* rhombohedral Ag3SrSe3 [R-3], Bi substitutional on Ag, 1/12 substitution: rev-vdW-DF2 (remark: doubtful: it includes the strain energy of another functional's geometry) substitution energy -0.64 eV
* FrCrSe2 [R3m], P substituting for Se (site 1 of 2), 1 in 14: optPBE-vdW net spin moment of the cell 20 μB, largest spin moment on one atom 3.057 μB
* tetragonal Nb2Si [I4/mcm], (101)-oriented surface, thickness t = 3.9 Å: r2SCAN meta-GGA mean distance to the nearest neighbour 2.565 Å, distance between the film's outermost nuclei 2.267 Å, shortest distance between two atoms 2.516 Å
* triclinic Ta2Se9 [P-1]: HSE12 theoretical widest gap near the Fermi level 1.558 eV, theoretical gap between filled and empty levels 1.558 eV
* HfTiNiSi2 [I-4m2]: optB86b-vdW theoretical gap between filled and empty levels 0.000 eV
* rhombohedral ordered In0.4Al0.6P [R3m], (11-20)-oriented surface, thickness t = 8.0 Å: HSE06 hybrid DFT electron affinity 3.96 eV
* rhombohedral ordered K2.5Li0.5Sb [R-3m], (11-20)-oriented surface, thickness t = 11.9 Å: r2SCAN meta-GGA electron affinity 2.17 eV
* tetragonal Zn2Pt9Hf [P4/mmm], neutral B interstitial, 24 atoms per supercell: MS-PBEl density of states within about 0.4 eV of the Fermi level 0.498 states/eV per atom
* tetragonal RhV7 [I4/mmm], (100)-oriented surface, thickness t = 10.4 Å: rMS-RPBEl work function 4.54 eV
* monoclinic wolframite NbScO4, (110)-oriented surface, thickness t = 3.7 Å: r2SCAN meta-GGA theoretical smallest direct gap 3.760 eV [measured: bulk NbScO4 (monoclinic wolframite-type, P2/c): band gap 4.8 eV (powder, UV-vis diffuse reflectance)]
* orthorhombic Sn2AuLa5 [Pbam]: DFT (PBEsol) density of states within about 0.4 eV of the Fermi level 1.035 states/eV per atom, shear modulus (Hill average) 22.68 GPa, Young's modulus (Hill average) 59.26 GPa, Poisson's ratio (Hill average) 0.306
* monoclinic VTa3Hf2C6 [C2/m], (100)-oriented surface, thickness t = 4.7 Å: r2SCAN meta-GGA mean distance to the nearest neighbour 2.155 Å, distance between the film's outermost nuclei 3.136 Å, shortest distance between two atoms 2.116 Å